First-principles data

According to DFT-PBE, AuBi3 (Pm-3m) has a formation energy of 0.22 eV per atom. At the DFT (LDA) level, TaNbO5 (Pm) (uniaxial [001] strain of -1%) shows a volume of 13.3 Å³ per atom. At the DFT (LDA) level, Bi2RuScO6 (R3) (in the Bi2RuFeO6 lattice) shows a magnetic moment of 0.10 μB per atom. At the DFT-PBEsol level, NaKNb2O6 (R3) shows a density of 4.542 g/cm³, a mean distance to the nearest neighbour of 2.050 Å, a lattice constant a of 5.613 Å, a lattice constant c of 13.82 Å and a mean distance from the K site to its 6 nearest neighbours of 2.743 Å. As measured, Na0.5K0.5NbO3 (alloy, Amm2) has a density of 4.46 g/cm³ (ceramic, hot pressed, 98.9% dense). At the DFT-PBE level, HfZrO4 (HZO) (Pc) shows a shortest distance from Zr to its first shell of neighbours of 2.055 Å and a longest distance from Zr to its first shell of neighbours of 2.286 Å. At the PET-OMat-S (machine-learned potential) level, K2MgHfO4 (C2/m) (uniaxial [001] strain of +2%) shows a volume of 14.1 Å³ per atom. At the HSE06@PBE level, InGaSe2 (R3m) shows a computed smallest direct gap of 0.966 eV. At the PET-OMat-S (machine-learned potential) level, Pb3Ge2S5 (R-3m) shows a volume of 24.1 Å³ per atom. At the GFN1-xTB (tight binding) level, Nb2Mo2SSe7 (P3m1) shows a volume of 18.5 Å³ per atom. At the DFT-PBEsol level, AlPO4 (I-4) (-2.25% biaxial strain in the (001) plane) shows an electron effective mass of 0.55 electron masses. At the GFN1-xTB (tight binding) level, B3N2P (Imm2) (sheared by +3% between the [001] and [100] axes) shows an energy relative to the unstrained cell of 5.736 meV/atom and a shear stress of 7.862 GPa. According to SevenNet-l3i5 (machine-learned potential), In3AlP2Sb2 (R3m) has a formation energy of -0.15 eV per atom. At the PBE+D3(BJ) level, Se (selenium) (P3121) (ε_biax = +1.5% in the (0001) plane) shows a computed smallest direct gap of 0.641 eV. As measured, unstrained Se (P3221) has a smallest direct gap of 1.95 eV (at an unstated temperature). At the DFT-PBE level, FeCo3PtNi3 (P4mm) (uniaxial [001] strain of -1%) shows a density of states within about 0.2 eV of the Fermi level of 1.044 states/eV per atom, a spin polarisation near the Fermi level of -65.71 %, a largest spin moment on one atom of 2.772 μB, an energy relative to the unstrained cell of 0.623 meV/atom and a uniaxial stress, positive in tension of -1.639 GPa. According to DFT-PBE, MgCdZnS3 (P3m1) (ε_biax = +1.2% in the (0001) plane) has a hole mass (harmonic mean over directions) of 0.512 m_e, an energy relative to the unstrained cell of 1.927 meV/atom and a mean in-plane stress, positive in tension of 1.242 GPa. At the DFT-PBEsol level, Al3NAsSb (P3m1) (in the Ga3NAsSb lattice) shows a mean distance to the nearest neighbour of 2.243 Å. At the RPBE+D3 level, rock-salt RbF (Fm-3m) shows an electron effective mass of 0.51 electron masses. At the DFT-PBEsol level, MoCo (P-6m2) (in the MoRu lattice) shows a density of states within about 0.2 eV of the Fermi level of 1.142 states/eV per atom, a mean Fermi velocity of 3.469 10⁵ m/s, a spin polarisation near the Fermi level of -14.48 % and a largest spin moment on one atom of 0.805 μB. According to DFT-PBEsol, CdZn3Se2Te2 (Pm) (ε_biax = -2.4% in the (001) plane) has an electron effective mass of 0.08 electron masses. At the WC level, GaBSb2 (R3m) (at 3 gigapascals) shows a density of states within about 0.2 eV of the Fermi level of 0.043 states/eV per atom. At the DFT-PBEsol level, CoAg (P-6m2) shows a magnetic moment of 0.89 μB per atom. At the SevenNet-0 (machine-learned potential) level, CdZnSSe (P3m1) ((0001) in-plane biaxial strain of +2.4%, no out-of-plane cell relaxation) shows a lowest optical phonon at the zone centre (negative if imaginary) of 52.16 cm⁻¹. At the DFT-PBEsol level, SrHF (strontium hydride fluoride) (F-43m) (ε_biax = +1.5% in the (001) plane) shows an energy relative to the unstrained cell of 2.013 meV/atom and a mean in-plane stress, positive in tension of 1.566 GPa. At the GW (G0W0 from PBEsol) level, ScGa2AlN4 (P-42m) shows a computed smallest direct gap of 4.025 eV. According to DFT-r2SCAN, LaYIn2O6 (P3m1) (at 9 gigapascals) has a lattice constant a of 3.616 Å, a lattice constant c of 11.34 Å, a density of 7.157 g/cm³ and a mean distance to the nearest neighbour of 2.236 Å. At the DFT-PBE level, Ga7Te10 (R32) shows a volume of 33.5 Å³ per atom. Measurements on it find a volume of 31.10 Å³/atom (diffraction). At the SevenNet-l3i5 (machine-learned potential) level, TiNbSi4 (F222) (uniaxial [100] strain of -0.8%) shows an energy relative to the unstrained cell of 0.555 meV/atom and a uniaxial stress, positive in tension of -1.546 GPa. According to DFT-PBEsol, MgZnSe2 (P4/mmm) has a formation energy of -0.86 eV per atom. According to GFN1-xTB (tight binding), ZrTi4N5 (R-3m) (ε_biax = +0.8% in the (0001) plane) has a volume of 9.4 Å³ per atom. At the DFT-r2SCAN level, Ag5Pb2O6 (P-31m) shows a volume of 15.3 Å³ per atom. Experiment gives it a volume of 15.13 Å³/atom (diffraction). According to PET-OMat-S (machine-learned potential), GaAlAsSb (P3m1) (ε_biax = +0.8% in the (0001) plane) has a volume of 27.0 Å³ per atom. According to PBE+D3(BJ), Cs2GeF6 (cesium hexafluorogermanate) (Fm-3m) has a computed smallest direct gap of 6.064 eV.